Simulation summary

| compound | space group | system | theory | remark | result | expt. |
|---|---|---|---|---|---|---|
| ferric oxide | R-3c | - | revPBE | - | magnetic moment 0.40 μB per atom | saturation moment per atom 0.002 μB (α (hematite), in a saturating field, along perpendicular to [111], weak ferromagnetic moment of canted antiferromagnet) |
| Zn₂PBr | R3m | -1% biaxial strain parallel to (0001) | PBE+D3(BJ) | - | strain along the (0001) plane normal 0.530 % | - |
| Sr5Si3 | I4/mcm | +0.5% biaxial strain in the (001) plane | DFT (PBE) | - | strain energy 0.431 meV atom⁻¹; avg. in-plane stress (+ = tension) 0.312 GPa | - |
| ordered In₀.₂Ga₀.₄Al₀.₄As | I-4m2 | +3% biaxial strain parallel to (001) | PBE+D3(BJ) | - | hole effective mass (harmonic mean over directions) 0.075 m_e; strain energy 12.42 meV atom⁻¹; avg. in-plane stress (+ = tension) 2.690 GPa | - |
| PdHg | P2₁3 | - | DFT (PBE) | - | electronic density of states near the Fermi level (within about 0.2 eV) 0.428 states/eV per atom | - |
| Sn3S4Se2 | P-3m1 | - | PBE+D3(BJ) | - | average volume per atom 23.4 Å^3/atom | - |
| Y₂In₃BAs₆ | Cm | - | PET-OMat-S (machine-learned potential) | - | lowest zone-centre optic mode frequency (negative when imaginary) -88.46 cm⁻¹ | - |
| MgCd₂Se₃ | Cmc2₁ | in the MgCd₂S₃ lattice | DFT (PBEsol) | - | calculated minimum vertical band gap 1.517 eV | - |
| Ba2BiTaO6 | R-3 | +2% biaxial strain in the (0001) plane | revTPSS | - | strain energy 8.657 meV atom⁻¹; avg. in-plane stress (+ = tension) 4.487 GPa | - |
| LaRh₂InPb | I4mm | - | MACE-MPA-0 (machine-learned potential) | without LO-TO splitting | maximum zone-center phonon frequency (no LO-TO splitting) 192 cm⁻¹ | - |
| ordered HfS₀.₅SeTe₀.₅ | P3m1 | at a pressure of 1 GPa | rev-vdW-DF2 | - | average volume per atom 24.7 Å^3/atom | - |
| ScIn₂AlO₆ | R3 | - | DFT (PBEsol) | - | lowest zone-centre optic mode frequency (negative when imaginary) 140.4 cm⁻¹ | - |
| Ba₂ZrPbO₆ | P4/mmm | (110) biaxial strain, ε∥ = +1%, ε⊥ = 0 | DFT (PBE) | doubtful | hole effective mass (harmonic mean over directions) 1.219 m_e | - |
| HfSnO₄ | Cm | - | DFT (r2SCAN) | - | lowest zone-centre optic mode frequency (negative when imaginary) 86.56 cm⁻¹; orientationally averaged electronic relative permittivity εr,∞ 3.709; long-wavelength index of refraction (isotropic average) 1.926 | - |
| zincblende zinc sulfide | F-43m | at a pressure of 6 GPa | DFT (PBE) | - | average volume per atom 18.8 Å^3/atom | ZnS (F-43m) at ambient pressure: volume 19.84 Å³/atom (diffraction) |
| B₇N₆Sb | I-4m2 | - | DFT (PBE) | - | electronic density of states near the Fermi level (within about 0.4 eV) 0.073 states/eV per atom | - |